With GGA-PBEsol, we obtain for InAgO [Cmme] (at 9 GPa) a lattice constant a of 6.958 Å, a unit cell dimension b of 8.622 Å, a c of 3.159 Å, a mass density of 8.366 g cm⁻³, a mean nearest-neighbor separation of 2.131 Å and an average of the 2 shortest interatomic distances from the Ag site of 2.101 Å. Calculations on a sheet of BiSbS3 (-1.6% biaxial strain in its plane) with MACE-MPA-0 (machine-learned potential) yield a strain energy Es of 3.441 meV atom⁻¹ and an average in-plane stress (tensile positive) of -1.270 N/m. Calculations on AuCu3-type YSn3 [Pm-3m] with optB88-vdW yield a lowest zone-center optical phonon frequency (negative if imaginary) of 66.26 cm-1. With GGA-PBEsol, we obtain for fluorite-type CoSi2 [Fm-3m] (-3% uniaxial strain along [111], other dimensions held) (remark: doubtful) a strain energy Es of 12.74 meV atom⁻¹. With GGA-PBE, we obtain for Mo4RuCo [R-3m] (under 6 GPa pressure) a calculated band gap of 0.00 eV. Calculations on MoSnS3Se [P3m1] with LDA (remark: doubtful: it includes the strain energy of another functional's geometry) yield an E_f of -0.49 eV atom⁻¹. With GGA-PBEsol, we obtain for YInF6 [P4/mmm] (+1.5% biaxial strain in the (110) plane, other dimensions held) a strain energy Es of 4.855 meV atom⁻¹ and a mean in-plane stress σ∥ (positive = tensile) of 2.618 GPa. Calculations on WMoSe2Te2 [P3m1] (under 1.5 GPa pressure) with PBE+D3(BJ) yield a lattice constant a of 3.367 Å, a c of 13.01 Å, a mass density of 9.012 g cm⁻³, a mean nearest-neighbor separation of 2.593 Å, a shortest Mo–X distance (X in the first shell) of 2.531 Å and a longest Mo–neighbour distance in the first coordination sphere of 2.705 Å. With GGA-PBE, we obtain for Ba2Mn3Ir [Ama2] a largest local spin magnetic moment μ_spin of 3.730 μ_B. Calculations on Zr2CN [P4/mmm] (biaxial ε∥ = +3%, (100) plane) with PET-MAD-S 1.6 (machine-learned potential) yield a strain energy Es of 31.43 meV atom⁻¹ and a mean in-plane stress σ∥ (positive = tensile) of 12.91 GPa. Calculations on Co2PtCu4 [R3m] (biaxial ε∥ = -2.4%, (0001) plane) with GGA-PBEsol yield a net spin moment of 0.48 μB/atom. With LDA, we obtain for HfS2 (hafnium disulphide) [P-3m1] (in the unit cell of PtS2) a DOS near EF (about ±0.2 eV) of 0.106 states/eV per atom. With r²SCAN, we obtain for GeSc2Se2Te2 [I-4m2] (biaxial ε∥ = -3.6%, (001) plane) a calculated lowest direct band-gap energy E_dir of 0.674 eV. Calculations on ZrTiN2 [C2/m] (-3% uniaxial strain along [001]) with r²SCAN yield a lattice constant a of 13.71 Å, a unit cell dimension b of 3.167 Å, a c of 6.068 Å, a mass density of 6.484 g cm⁻³, a mean nearest-neighbor separation of 2.162 Å and a shortest Ti–X distance (X in the first shell) of 2.119 Å. Calculations on Sn2Re2SeTe7 [P3m1] with rVV10 yield a mass density of 7.562 g cm⁻³, a mean nearest-neighbor separation of 2.899 Å, a lattice constant a of 3.740 Å, a c of 28.67 Å and an average of the 6 shortest interatomic distances from the Sn site of 3.108 Å. With GGA-PBE, we obtain for LiScCoH5 [P4/nmm] (biaxial ε∥ = +3%, (001) plane) (remark: doubtful) a lowest zone-center optical phonon frequency (negative if imaginary) of 75.28 cm-1. Calculations on Hf3ZrN4 [Imm2] with r²SCAN yield a calculated band gap of 0.00 eV. Calculations on HfTiO4 [P-3m1] with HSEsol yield a calculated band gap of 3.81 eV. In experiments on HfTiO4 (orthorhombic, Pbcn), the optical gap is 3.42 eV (nanostructure, nanocrystalline sputtered film, allowed indirect transition, optical transmission). With PET-OMat-S (machine-learned potential), we obtain for Ba2TiSnO6 [Fm-3m] (+2.4% biaxial strain in the (001) plane) a lowest zone-center optical phonon frequency (negative if imaginary) of 105.7 cm-1. With GGA-PBEsol, we obtain for TiVO4 [Cmmm] (biaxial ε∥ = +1%, (010) plane) a calculated band gap of 0.00 eV. Calculations on SbGaS2Te [Imm2] (under 3 GPa pressure) with PET-OMAD-S (machine-learned potential) yield an atomic volume of 25.9 Å³ per atom. Calculations on WV3O8 [Pmmm] ([010], [001] shear strain component = +6.75%) with rSCAN yield a calculated band gap of 0.00 eV. With MACE-MPA-0 (machine-learned potential), we obtain for Pb2RuTaO6 [Fm-3m] (under 4 GPa pressure) an atomic volume of 13.1 Å³ per atom. Calculations on AgCo2Sn [F-43m] with GGA-PBE yield an E_f of 0.34 eV atom⁻¹. With GGA-PBEsol, we obtain for K3RbSeTe4 [Imm2] (biaxial ε∥ = -1.5%, (001) plane) a strain energy Es of 1.883 meV atom⁻¹ and a mean in-plane stress σ∥ (positive = tensile) of -0.492 GPa. With LDA, we obtain for Ba2ZrPbO6 [P4/mmm] (remark: without LO-TO splitting) a top zone-centre optical mode of 725 cm-1. Calculations on NaSbTe2 [R-3m] with GGA-PBE (remark: doubtful: it includes the strain energy of another functional's geometry) yield a total-energy difference E − E_P3m1 of -112.5 meV atom⁻¹. Calculations on SnSi5Ge6 [C2] (biaxial ε∥ = -2%, (010) plane) with GFN1-xTB (tight binding) (remark: without LO-TO splitting) yield a top zone-centre optical mode of 356 cm-1. Calculations on LaYGa2O6 [P4/mmm] with GGA-PBEsol yield an atomic volume of 11.2 Å³ per atom. With GGA-PBEsol, we obtain for TiNbRu2 [P4/mmm] an incompressibility of 246 GPa. Calculations on TaGe [F-43m] (under 4 GPa pressure) with GGA-PBE yield a DOS near EF (about ±0.2 eV) of 0.810 states/eV per atom and an average vF of 3.845 10⁵ m/s. Calculations on CdZn3S4 [P3m1] with HSE06@PBE yield a calculated lowest direct band-gap energy E_dir of 2.488 eV. Experimentally, Cd0.25Zn0.75S (alloy, P63mc) has a band gap of 3.2 eV (film, optical absorption).